| compound | space group | functional | result | experiment |
|---|---|---|---|---|
| Bi2NiMnO6 | #15 | r²SCAN+U shifted to the HSE06 gap | refractive index n (λ → ∞) 2.62; high-frequency dielectric constant ε∞ 6.86; refractive index at 589 nm 2.82; double refraction at long wavelengths 0.052; birefringence at 589 nm 0.077; photon energy hν at the 1 per micron onset of direct absorption 2.62 eV | - |
| Hf2NbGe6 | #21 | r²SCAN | density of electronic states at εF 0.27 per eV per atom | - |
| YPd8P2 | #12 | r²SCAN | CIELAB lightness L* 80; a* 3; CIELAB b* (+ yellow, − blue) 3; CIELAB chroma C* 4 | - |
| K2Co2PdO6 | #12 | r²SCAN+U shifted to the HSE06 gap | refractive index n (λ → ∞) 2.24; high-frequency dielectric constant ε∞ 5.02; refractive index at 589 nm 2.36; double refraction at long wavelengths 0.326; birefringence at 589 nm 0.389; νd 13 | - |
| ordered Cs1.5Li0.5CoBr4 | #164 | r²SCAN+U+rVV10 | electron effective mass along the c axis 9.0 m0 | - |
| K6CaI8 | #225 | r²SCAN shifted to the HSE06 gap + SOC | refractive index n (λ → ∞) 1.73; high-frequency dielectric constant ε∞ 2.99; refractive index at 589 nm 1.77; νd 25; photon energy hν at the 1 per micron onset of direct absorption 4.83 eV; theoretical absorption threshold measured from the band-gap energy 0.02 eV | - |
| Y3Rh9Sn3P2 | #189 | r²SCAN | worst-axis ρ0λ 62.2 ×10⁻¹⁶ Ω m² | - |
| C18H16N2O2 | Pnc2 | r²SCAN+rVV10 | zz component of the O electric-field-gradient tensor in its principal axis system -15.5 ×10²¹ V/m²; O quadrupolar asymmetry parameter ηQ 0.08; O quadrupolar coupling constant CQ (absolute value) 9.60 MHz; highest ν_NQR(O) 2.88 MHz; zz component of the N electric-field-gradient tensor in its principal axis system -9.71 ×10²¹ V/m²; N quadrupolar asymmetry parameter ηQ 0.03 | - |
| CaMgTaN3 | #11 | r²SCAN | ΔHf -1.3 eV per atom | - |
| Sr2Bi2CuO6 | #66 | r²SCAN+U+rVV10 | ΔHf -1.9 eV per atom | - |
| Sr6RhRu2O12 | #12 | r²SCAN | bulk modulus B 141 GPa | - |
| C13H20ClN3O2 | #2 | r²SCAN+rVV10 | average volume of carbon atoms by Bader partitioning 8.7 Å3; average volume of hydrogen atoms by Bader partitioning 5.7 Å3; average volume of oxygen atoms by Bader partitioning 16.2 Å3; average volume of nitrogen atoms by Bader partitioning 14.5 Å3; average volume of chlorine atoms by Bader partitioning 35.8 Å3 | - |
| PbCdTeO6 | #163 | r²SCAN | mean atoms-in-molecules (AIM) charge on Pb 2.18 e; mean atoms-in-molecules (AIM) charge on Cd 1.45 e; mean atoms-in-molecules (AIM) charge on Te 3.39 e; mean atoms-in-molecules (AIM) charge on O -1.17 e | - |
| LaGaP | C2/m | r²SCAN+rVV10 | Drude plasma frequency 4.52 eV; square root of the mean-square Fermi velocity 8.58 ×10⁵ m/s; electrical resistivity times electron MFP 22.3 ×10⁻¹⁶ Ω m²; minimum plasma frequency 2.62 eV; maximum plasma frequency 5.21 eV; ρ0λ along the best axis 17.2 ×10⁻¹⁶ Ω m² | - |
| Ba3ScPu2O9 | #164 | r²SCAN | total magnetic moment per atom 0.0 μB/atom | - |
| GaH2(BH4) | #15 | r²SCAN+rVV10 | electron density-of-states effective mass 0.82 m0; effective density of states in the conduction band at room temperature 1.9e+19 cm^-3; spacing of the two lowest CBs 0.15 eV; effective hole mass 1.5 m0; hole density-of-states effective mass 2.4 m0; effective density of states in the valence band at room temperature 9.1e+19 cm^-3 | - |
| Rb2Ag2VTe4 | #21 | r²SCAN+rVV10 | average volume of rubidium atoms by Bader partitioning 29.6 Å3; average volume of silver atoms by Bader partitioning 24.2 Å3; average volume of vanadium atoms by Bader partitioning 12.9 Å3; average volume of tellurium atoms by Bader partitioning 44.5 Å3 | - |
| CoPt14Zn | #38 | r²SCAN | ΔHf -0.1 eV per atom | - |
| NbCo4Ag | #216 | r²SCAN | spectral position of the reflectivity minimum 500 nm; dip reflectivity R_dip 52 % | - |
| GdSiI | #164 | r²SCAN+rVV10 | C_abs/V of a small sphere in water (400–700 nm) 22 μm²/μm³; C_abs/V of a small sphere in water (700–1350 nm) 9.2 μm²/μm³ | - |
| Pd8SnSb2 | #12 | r²SCAN | CIELAB lightness L* 80; a* 0.00; CIELAB b* (+ yellow, − blue) 6; CIELAB chroma C* 6 | - |
| C2H7NaO4S2 | #33 | r²SCAN+rVV10 | V/N 11 Å³/atom | volume = 11.29 Å³/atom (223 K, diffraction) |
| ordered Sr0.5Ca0.5IBr | #12 | r²SCAN + SOC | valence-band spin splitting 0.00 meV; valence-band spin-splitting coefficient α 0.00 eV Å; SOC-induced conduction-band spin splitting 0.00 meV; CB spin-splitting coefficient α 0.00 eV Å | - |
| Ra4ZrRu3O12 | #166 | r²SCAN | Zr 4d orbital occupancy per atom 1.9; occupied Zr 4d band centre relative to the VBM -4.38 eV; Ru 4d orbital occupancy per atom 6.0; occupied Ru 4d band centre relative to the VBM -3.65 eV; O 2p orbital occupancy per atom 5.0; occupied O 2p band centre relative to the VBM -3.73 eV | - |
| Hf2V3Ir | #166 | r²SCAN | theoretical Eg (with SOC) 0.00 eV | - |
| HfAl2 | #141 | r²SCAN | real part ε1 of the complex permittivity for 633 nm light 0.46; imaginary relative permittivity (2nk) at 633 nm 24 | - |
| Zr2MnRu | Fm-3m | r²SCAN | mean atoms-in-molecules (AIM) charge on Zr 1.29 e; mean atoms-in-molecules (AIM) charge on Mn -0.55 e; mean atoms-in-molecules (AIM) charge on Ru -2.03 e | - |
| Sc8Si3AsTe4 | R-3m | r²SCAN | spectral position of the reflectivity minimum 520 nm; dip reflectivity R_dip 37 % | - |
| Ca2AuGa | #38 | r²SCAN | average volume of calcium atoms by Bader partitioning 15.7 Å3; average volume of gold atoms by Bader partitioning 38.5 Å3; average volume of gallium atoms by Bader partitioning 33.1 Å3 | - |
| CdRhNpO6 | #163 | HSE | theoretical direct band gap 1.29 eV | - |
| Ba4Pt3Ag | #25 | r²SCAN | C11 61.0 GPa; C12 33.4 GPa; C13 28.7 GPa; C22 59.2 GPa; C23 30.8 GPa; C33 58.1 GPa | - |
| BaAg2SnAs | #107 | r²SCAN+rVV10 | C_abs/V of a small sphere in water (400–700 nm) 15 μm²/μm³; C_abs/V of a small sphere in water (700–1350 nm) 9.8 μm²/μm³ | - |